DFT results

Compound & Space group & System & Method & Calculated energy band gap [eV] & experiment \\
\hline
monoclinic AgCa$_{2}$Se$_{4}$Y & P2/m & - & DD-r2SCANH & 2.12 & - \\
AuCd-type NbPt & - & uniaxial [001] strain of -0.8% & HSE06 & 0.00 & unstrained NbPt (phase not stated): band gap = 0 eV (a metal, no gap) \\
L1₂-ordered AgPd$_{3}$ & - & - & MN12-SX & 0.00 & - \\
fluorite-type PtGa2 & Fm-3m & - & PBEsol & 0.00 & band gap = 0 eV (CaF2 type, a metal, no gap) \\
tetragonal K$_{2}$S$_{4}$SnSr & I$\bar{4}$2m & -3% (001) biaxial strain & r2SCAN & 2.85 & - \\
monoclinic AlGaS$_{3}$ & Cc & uniaxial [001] strain of +1.5% & SOGGA11-X & 5.24 & - \\
rhombohedral GdLiO$_{2}$ & R$\bar{3}$m & - & HSE06 & 4.30 & - \\
monoclinic PtS$_{2}$Se$_{2}$W & C2/m & - & r2SCAN & 0.00 & - \\
Cs2Au2Zn2Te3Se & Cm & - & DSH & 3.08 & - \\
rhombohedral MoS$_{6}$V$_{2}$ & R$\bar{3}$ & uniaxial [11$\bar{2}$0] strain of +2.4% & HSE06 & 0.00 & - \\
monoclinic hafnium(IV) oxide & - & pressurized to 6 GPa & WC & 4.15 & HfO2 (monoclinic, P21/c) at ambient pressure: band gap = 5.7 eV \\
cubic RhRuTa$_{2}$ & Fm$\bar{3}$m & - & WC & 0.00 & - \\
orthorhombic BeCd$_{2}$SeTe$_{2}$ & Imm2 & - & HSE06 & 1.73 & - \\
monoclinic AlAsIn$_{3}$Sb$_{3}$ & Cm & - & HISS & 1.10 & - \\
tetragonal LaRu$_{2}$ScSn$_{2}$ & P4mm & - & PBEsol+DMFT & 0.00 & - \\
LaWN3 & P21/m & - & LDA & 1.63 & LaWN3 (R3c): band gap = 1.2 eV (powder) \\
yavapaiite-type BaGeO$_{8}$P$_{2}$ & - & - & revTPSS & 4.89 & - \\
tetragonal RhTa & P4/mmm & in the TaPt lattice & HSE06 & 0.00 & unstrained RhTa (phase not stated): band gap = 0 eV (a metal, no gap) \\
orthorhombic AsB$_{5}$N$_{3}$P & Imm2 & [001]–[100] shear strain: +0.75% & r2SCAN0 & 2.12 & - \\
rhombohedral GaInN$_{2}$ & R$\bar{3}$m & - & HSE06 & 1.77 & In0.5Ga0.5N (alloy, wurtzite, P63mc): band gap = 1.75 eV (film, 295 K, optical absorption) \\
tetragonal LaOsSi$_{3}$ & I4mm & - & mBEEF & 0.00 & - \\
Cu2CdSnSeS3 & Cm & - & r2SCAN & 0.23 & - \\
LaInC & P4/nmm & - & WC & 0.00 & - \\
monoclinic Ag$_{2}$Al$_{2}$S$_{3}$Se & C2 & - & TPSSh & 2.64 & - \\
orthorhombic Cu$_{2}$Se$_{3}$Si & Cmc2$_{1}$ & - & HSE06 & 1.74 & - \\
monoclinic InLuO$_{3}$ & P2$_{1}$/m & - & r2SCAN & 2.66 & - \\
hexagonal InNiTi & P6$_{3}$/mmc & - & LDA & 0.00 & - \\
monoclinic ClO$_{3}$Rb & P2$_{1}$/m & - & mBJ & 7.76 & - \\
monoclinic Ag$_{2}$HgPbSTe$_{3}$ & Cm & - & TM & 0.00 & - \\
ZnO2 & Pa-3 & - & LDA (VWN) & 2.27 & ZnO2 (Pa-3): band gap = 4.6 eV (nanostructure, optical absorption) \\
orthorhombic calcium gallium sulfide (CaGa$_{2}$S$_{4}$) & Cccm & - & HSE06 & 3.82 & CaGa2S4 (orthorhombic, Fddd): band gap = 4.2 eV \\
SrCo2P2 & P3221 & - & HSE06 & 0.74 & - \\